Calculated properties

## HfRhPb (Pnma)
r2SCAN meta-GGA results
volume: 20.2 Å³ per atom

## ScCuSeTe (#160)
HSE06 hybrid DFT results
calculated smallest direct gap: 1.673 eV

## Sn3Zn2Te5 (R-3m), at 2 GPa
DFT-LDA results
density of states within about 0.2 eV of the Fermi level: 0.169 states/eV per atom

## Pt7Nb6 (#166)
DFT (PBEsol) results
formation energy: -0.47 eV per atom

## Mn3B7O13Br (#219), spins parallel
DFT (PBEsol) results
largest spin moment on one atom: 4.063 μB

## SnGe (#194)
r2SCAN meta-GGA results
density of states within about 0.2 eV of the Fermi level: 0.501 states/eV per atom
mean Fermi velocity: 10.13 10⁵ m/s

## AlInO3 (#161), -1.5% biaxial strain in the (0001) plane, other dimensions held
DFT (PBEsol) results
static dielectric constant: 12.8

## Au5Os4 (#139)
PET-OMat-S (machine-learned potential) results
remark: without LO-TO splitting
highest zone-center phonon: 229 cm⁻¹

## Pd6Ni (C2/m)
MACE-MPA-0 (machine-learned potential) results
remark: without LO-TO splitting
highest zone-center phonon: 194 cm⁻¹

## Sn3Pb5 (#123)
r2SCAN meta-GGA results
formation energy: 0.09 eV per atom

## NiPtHf2Ge2 (#160)
MACE-MPA-0 (machine-learned potential) results
formation energy: -0.83 eV per atom

## ZnMgO2 (#122)
DFT-LDA results
calculated band gap: 1.98 eV
experiment: ZnMgO2 (alloy, P63mc): band gap 4.5 eV (film)

## TaZrSr2O6 (#225), -1% uniaxial strain along [110]
PET-OMat-S (machine-learned potential) results
energy relative to the unstrained cell: 0.692 meV/atom
uniaxial stress, positive in tension: -1.549 GPa

## PtZn2Cu4 (R3m)
r2SCAN+rVV10 results
calculated band gap: 0.00 eV

## AlZn2NaSe4 (#39)
DFT (PBEsol) results
energy relative to the I-42m order: 17.72 meV/atom

## NiAl3Zr2 (#166), on the lattice of Zr2Fe3Ni
rVV10 results
density of states within about 0.2 eV of the Fermi level: 0.919 states/eV per atom